{"formula": "BGO (Bi₄Ge₃O₁₂)", "xc": "r2SCAN+rVV10", "volume [Å³/atom]": 15.1, "experimental value": "volume = 15.22 Å³/atom (diffraction)"}
{"formula": "Li2In2GeSe6", "sg": "Cc", "xc": "LAK", "lattice constant a [Å]": 13.071, "lattice constant b [Å]": 7.620, "lattice constant c [Å]": 13.010, "cell angle β [degrees]": 109.88, "experimental value": "a = 12.723, b = 7.453, c = 12.67 Å (single crystal, 296 K, single-crystal diffraction, on the paper's own axes)"}